Zr5Pb3S [P63/mcm], Se-on-S substitution (SeS), 1 in 4 by r²SCAN => density of states N(E) averaged over approximately E_F ± 0.4 eV 0.501 states/eV per atom
Zr2Pt12CuAg [I4/mmm] by r²SCAN => crystal density 17.83 g/cm³, average distance from each atom to its closest neighbor 2.786 angstrom, cell parameter a 5.644 angstrom, unit-cell edge length c 15.76 angstrom, average distance from Cu to its 12 nearest neighbors 2.787 angstrom, average distance from Ag to its 12 nearest neighbors 2.814 angstrom
CoNi4 [C2/m] by GGA-PBEsol => cell parameter a 8.121 angstrom, b 2.442 angstrom, unit-cell edge length c 5.997 angstrom, crystal density 9.410 g/cm³, average distance from each atom to its closest neighbor 2.439 angstrom, β (conventional cell) 119.3 °
CrPtPdNi [F222], neutral Ni on the Pt site (NiPt), 32-atom cell by rMS-RPBEl (remark: doubtful) => density of states N(E) averaged over approximately E_F ± 0.4 eV 0.966 states/eV per atom, total spin moment per cell 0.001 μB, maximum local spin moment 2.868 μB
InBN2 [I-42d], (110) surface, 4.8 Å film by GGA-PBEsol => surface energy σ 1.3 J/m2
PbCd2Hg2Se5 [P1] by evGW0@r2SCAN (remark: doubtful: the k-mesh, or the interpolation on it, may be too coarse) => calculated largest energy gap near the Fermi level 1.443 eV, calculated highest occupied to lowest unoccupied eigenvalue gap 1.443 eV
CsZnInCl6 [P312], (11-20) surface, 6.5 Å film by GGA-PBEsol => surface energy σ 0.1 J/m2
InGaSSe2 [R3m], 2D sheet, 1 layer by PET-OMat-S+D3(BJ) (machine-learned potential) => cleavage energy 0.4 J/m2
In4CdGa11Se12S4 [R3m] by r2SCAN+D3(BJ) => cell parameter a 7.623 angstrom, unit-cell edge length c 47.79 angstrom
SnSi3C [R3m] by r2SCAN+SOC => density of states N(E) averaged over approximately E_F ± 0.4 eV 0.131 states/eV per atom
Ra4Mg4Sb3PH4 [P3m1] by GGA-PBEsol => harmonic average of the effective mass of holes over crystal directions 0.642 m_e, mixing enthalpy with respect to P3m1 RaMgPH and P3m1 RaMgSbH 5.316 meV atom⁻¹
CaMo2O4 [Imma], W-on-Mo substitution (WMo), 1 in 8 by r2SCAN+rVV10 => substitution energy 0.9 eV
PdCuSn4 [Fmmm], neutral Pd on the Cu site (PdCu), 24-atom cell by HSE => density of states N(E) averaged over approximately E_F ± 0.4 eV 0.349 states/eV per atom
Hf2FeCu [Fm-3m], neutral Hf on the Fe site (HfFe), 32-atom cell, from the pure elements by r2SCAN+rVV10 (remark: doubtful: it includes the strain energy of another functional's geometry) => E_form 2.0 eV
BaAg2InSe4 [I-42m], (100) surface, 10.8 Å film by PET-MAD-S 1.6 (machine-learned potential) => surface energy σ 0.4 J/m2
ilmenite-type ZnSnO3 [R-3], Se-on-Zn substitution (SeZn), 1 in 8 by r2SCAN+D3(BJ)-ATM => calculated largest energy gap near the Fermi level 1.618 eV, calculated highest occupied to lowest unoccupied eigenvalue gap 0.622 eV; vs experimental value: undoped ZnSnO3 (R-3): band gap = 3.7 eV (powder, optical absorption)